Computed values

Crystal	Symmetry	System	measured	Functional	Remark	Result
rutile O$_2$W	-	-	-	r2SCAN	-	elastic stiffness coefficient c$_{33}$ 538.7 GPa; elastic stiffness coefficient c$_{44}$ 157.6 GPa; isotropic Poisson ratio (VRH) 0.284
tetragonal Sc$_2$AuCd intermetallic	No. 123	-	-	WC	-	theoretical E$_{gap}$ 0.0 eV
Ag5Pd5Sn2	Pmma	2 + 2 superlattice	-	r2SCAN	-	formation enthalpy -0.2 eV per atom
SrMgPF	P4/nmm	-	-	HSE06	-	theoretical E$_{gap}$ 2.5 eV
tetragonal ErIrSi$_3$ (erbium iridium silicide)	No. 107	-	-	BEEF-vdW	-	magnetization M 0.5 μ_B/atom
monoclinic NbS$_2$Se$_2$Ta	No. 8	1/1 SL	-	HSE06+D3(BJ)	-	theoretical E$_{gap}$ 0.0 eV
ZrSnSe2S2	C2	1 + 1 superlattice	-	PBEsol	-	electron band mass 0.68 mₑ
orthorhombic Ta$_3$Ru intermetallic	No. 63	-	-	HSE06	-	formation enthalpy -0.3 eV per atom
Ti3Al	Pmmn	-	Ti3Al (P63/mmc): volume 16.72 Å³/atom (300 K, diffraction)	PBEsol	-	atomic volume 16 Å³/atom
tetragonal Nb$_6$InSn intermetallic	No. 115	2/2 SL	-	r2SCAN	-	formation enthalpy -0.1 eV per atom
Hg5ZnSeSTe4	P3m1	1 + 1 superlattice	-	SevenNet-0 (machine-learned potential)	-	Voigt–Reuss–Hill shear modulus 8.32 GPa; E$_{VRH}$ 23.16 GPa; elastic stiffness coefficient c$_{11}$ 45.89 GPa; elastic stiffness coefficient c$_{12}$ 28.22 GPa; elastic stiffness coefficient c$_{13}$ 28.63 GPa; elastic stiffness coefficient c$_{33}$ 62.50 GPa
trigonal ScAgCdP$_2$ (scandium silver cadmium phosphide)	No. 156	-	-	r2SCAN	-	atomic volume 19 Å³/atom
monoclinic CaZnP (calcium zinc phosphide)	No. 12	-	-	vdW-DF3-opt1	doubtful: it includes the strain energy of another functional's geometry	formation enthalpy -0.8 eV per atom
orthorhombic BSiZr$_3$	No. 63	-	-	r2SCAN-L	-	average DOS within approximately ±0.4 eV of the Fermi level 0.769 states/eV per atom
CoNiPdInSb	Pmc21	2 + 2 superlattice	-	PBEsol	doubtful	magnetization M 0.1 μ_B/atom
orthorhombic MgPd$_3$ intermetallic	No. 59	-	-	PBEsol	-	average DOS within approximately ±0.4 eV of the Fermi level 0.803 states/eV per atom